Formula	Space group	Case	Functional	Remark	Maximum zone-center phonon frequency (no LO-TO splitting) [cm-1]	expt.
Li4K2PSb	Pmm2	-	r2SCAN	without LO-TO splitting	455	-
Rb2Cu2HfS4 (rubidium copper hafnium sulfide)	C222	uniaxial strain ∥ [001]: +3%	HSE06	without LO-TO splitting	389	-
La2S3	Fddd	-	r2SCAN	without LO-TO splitting	289	-
MoTiGe2Si2	Amm2	-	r2SCAN	without LO-TO splitting	338	-
magnesium oxide	P3m1	at the lattice parameters of ZnO	rigid-ion Morse (force field)	without LO-TO splitting	730	unstrained MgO (rocksalt, Fm-3m): highest zone-centre phonon 396 cm⁻¹ (single crystal, 300 K, infrared spectroscopic ellipsometry)
RbNaMg2As2 (rubidium sodium magnesium arsenide)	P4mm	-	PBEsol	without LO-TO splitting	298	-
selenium	R-3	-	rVV10	without LO-TO splitting	204	Se (P3221): highest zone-centre phonon 237 cm⁻¹ (Raman-active A1 mode)
Cr-Co compound Cr2Co	Fd-3m	(111) in-plane biaxial strain of -1%	PBEsol	without LO-TO splitting	361	-
MgCdZn2Se4	Pmm2	-	r2SCAN	without LO-TO splitting	323	-
Ba-Mg-Cd compound BaMgCd	P-6m2	-	PET-OMAD-S (machine-learned potential)	without LO-TO splitting	177	-
strontium trisulfide	Aea2	-	PBEsol	without LO-TO splitting	470	-
SrO3 (strontium oxide)	Aea2	-	r2SCAN	without LO-TO splitting	918	-